| Formula | Space group | System | Functional | Remark | Result | measured |
|---|---|---|---|---|---|---|
| BiGaIn₂P₂ | #156 | biaxially strained by -1.5% in the (0001) plane | r2SCAN | - | DOS near EF (about ±0.2 eV) 0.023 states/eV per atom | - |
| N₃Ru₂Zr | #71 | - | PBE | - | DOS near EF (about ±0.2 eV) 0.732 states/eV per atom | - |
| tetragonal Si₂W | #139 | - | PBEsol | - | DOS near EF (about ±0.2 eV) 0.085 states/eV per atom; VRH shear modulus G 199.5 GPa; Young's modulus (Voigt–Reuss–Hill average) 465.7 GPa; ΔE relative to P6222 -66.50 meV/atom; Poisson's ratio (Voigt–Reuss–Hill average) 0.167; longitudinal sound velocity vl (polycrystalline) 7.099 km s⁻¹ | shear modulus = 204 GPa, Young's modulus = 468 GPa, Poisson's ratio = 0.15 (single crystal, ultrasonic pulse echo at room temperature) |
| TiPbS2Se2 | P3m1 | - | rev-vdW-DF2 | - | DOS near EF (about ±0.2 eV) 0.316 states/eV per atom | - |
| O₄TiV | #65 | lattice fixed to that of TiNbO₄ | LDA | - | DOS near EF (about ±0.2 eV) 0.558 states/eV per atom; near-EF spin polarization 97.72 %; largest local magnetic moment (spin contribution) 0.952 μB | - |
| CGeSnTa | #25 | pressure: 4.5 GPa | PBEsol | - | DOS near EF (about ±0.2 eV) 0.472 states/eV per atom; mean Fermi speed 4.832 10⁵ m/s | - |
| ordered Zr₀.₂₅Ti₀.₇₅Si | #25 | - | PBEsol | - | DOS near EF (about ±0.2 eV) 0.496 states/eV per atom | - |
| CrNbSi | #189 | uniaxial [112̄0] strain of +1.6%, laterally clamped | PBEsol | - | DOS near EF (about ±0.2 eV) 0.534 states/eV per atom; strain energy 3.844 meV/atom; σ (uniaxial, tension positive) 5.817 GPa | - |
| Cu₂PdTi | #123 | - | revTPSS | - | DOS near EF (about ±0.2 eV) 1.237 states/eV per atom; mean Fermi speed 2.131 10⁵ m/s; near-EF spin polarization 29.00 %; largest local magnetic moment (spin contribution) 0.739 μB | - |
| A7 Sb | - | -2% strain applied along the [112̄0] axis | PBE | doubtful: the average over energy may be far from the value at the Fermi level itself, and can even change the other way | DOS near EF (about ±0.2 eV) 0.077 states/eV per atom | - |
| A-site-ordered perovskite BaCo₂LaO₆ | - | under +4.5% shear between [001] and [110] | PBE | - | DOS near EF (about ±0.2 eV) 0.823 states/eV per atom; near-EF spin polarization -75.60 %; largest local magnetic moment (spin contribution) 1.711 μB; strain energy 7.318 meV/atom; τ_shear 4.442 GPa | - |
| SrCaHg4Bi4 | P2/m | on the lattice of SrCaCd4Bi4 | PBE | doubtful | DOS near EF (about ±0.2 eV) 0.146 states/eV per atom | - |
| SbSe₅Ta | #107 | - | LDA | - | DOS near EF (about ±0.2 eV) 0.439 states/eV per atom | - |
| NSc | #194 | starting from the P3̄m1 structure | PBE | - | DOS near EF (about ±0.2 eV) 0.080 states/eV per atom; VRH shear modulus G 104.9 GPa; Young's modulus (Voigt–Reuss–Hill average) 265.4 GPa; relative energy (rocksalt phase = 0) 255.5 meV/atom; Poisson's ratio (Voigt–Reuss–Hill average) 0.265; longitudinal sound velocity vl (polycrystalline) 8.809 km s⁻¹ | - |
| Al₆CuIr | #187 | pressure: 3 GPa | optB88-vdW | - | DOS near EF (about ±0.2 eV) 0.325 states/eV per atom | - |
| BiFeMn | #189 | - | AM05 | - | DOS near EF (about ±0.2 eV) 0.974 states/eV per atom; near-EF spin polarization -53.80 %; largest local magnetic moment (spin contribution) 3.570 μB | - |